Computed values

RPBE run on orthorhombic ZrGe (Cmcm) finished: volume = 22 Å³ per atom
PET-OMat-S+D3(BJ) (machine-learned potential) run on beta-Ga2O3 (C2/m), -1% [010] uniaxial strain finished: volume = 11 Å³ per atom [observed: unstrained Ga2O3 (C2/m): volume = 10.44 Å³/atom (273 K, diffraction)]
PET-OMAD-S (machine-learned potential) run on PbSiGe2 (P-4m2), P222 order finished: volume = 26 Å³ per atom
MACE-MPA-0 (machine-learned potential) run on hexagonal MgSiN2 (P-6m2) finished: volume = 10 Å³ per atom
MACE-MPA-0 (machine-learned potential) run on monoclinic In2GaAlO6 (Cm), +2.4% [100] uniaxial strain finished: volume = 12 Å³ per atom
GGA-PBEsol run on In2CuP (Cmcm) finished: volume = 20 Å³ per atom
rigid-ion Morse (force field) run on orthorhombic Sn2GeSiO8 (Cmmm) finished: volume = 10 Å³ per atom
GGA-PBEsol run on tetragonal GaAl2P3 (I-4m2), (100)-plane biaxial strain: -1% finished: volume = 20 Å³ per atom
PET-OMAD-S (machine-learned potential) run on cubic NaW2O6 (Fm-3m) finished: volume = 13 Å³ per atom
GGA-PBE run on tetragonal RbCuTe (P4/nmm), (001)-plane biaxial strain: +0.5% finished: volume = 30 Å³ per atom
GGA-PBE run on rhombohedral BaZrO2 (R3m), -2% [0001] uniaxial strain finished: volume = 21 Å³ per atom
GGA-PBE run on orthorhombic TmCrSb2Bi (Pbcm) finished: volume = 24 Å³ per atom
GGA-PBE run on RuNiSi4 (R-3m) finished: volume = 14 Å³ per atom
PBE+D3(BJ) run on tetragonal SnS2 (I-42d) finished: volume = 26 Å³ per atom
TPSS run on monoclinic CuCo2AlO4 (C2/m) finished: volume = 10 Å³ per atom
PET-OMat-S+D3(BJ) (machine-learned potential) run on trigonal ordered Hg0.5Zn0.5S (P3m1), +1% [11-20] uniaxial strain finished: volume = 23 Å³ per atom
GGA-PBE run on chalcopyrite CuGaTe2, +1.5% [001] uniaxial strain finished: volume = 28 Å³ per atom
PBE+D3(BJ) run on trigonal HgO (P3_221), +0.75% [1-100] uniaxial strain finished: volume = 17 Å³ per atom [observed: unstrained HgO (Imm2): volume = 16.13 Å³/atom (diffraction)]
PET-OMat-S (machine-learned potential) run on rhombohedral NbWAl10 (R-3), +2% [0001] uniaxial strain finished: volume = 16 Å³ per atom
PET-MAD-S 1.6 (machine-learned potential) run on Pb2ZrTiO6 (R3m) finished: volume = 14 Å³ per atom
GGA-PBE run on triclinic NaNbOH3 (P-1) finished: volume = 12 Å³ per atom
PET-MAD-S 1.6+D3(BJ) (machine-learned potential) run on hexagonal ordered GaTe0.5Se0.5 (P-6m2), at p = 2 GPa finished: volume = 26 Å³ per atom
PET-MAD-S 1.6 (machine-learned potential) run on 4H-ZnS, (0001)-plane biaxial strain: +0.8% finished: volume = 20 Å³ per atom [observed: unstrained ZnS (4-layer polytype, P63mc): volume = 19.81 Å³/atom (diffraction)]
GGA-PBEsol run on tetragonal V2O5 (I4/mmm), at p = 2 GPa finished: volume = 15 Å³ per atom [observed: V2O5 (Pmmn) at ambient pressure: volume = 12.65 Å³/atom (diffraction)]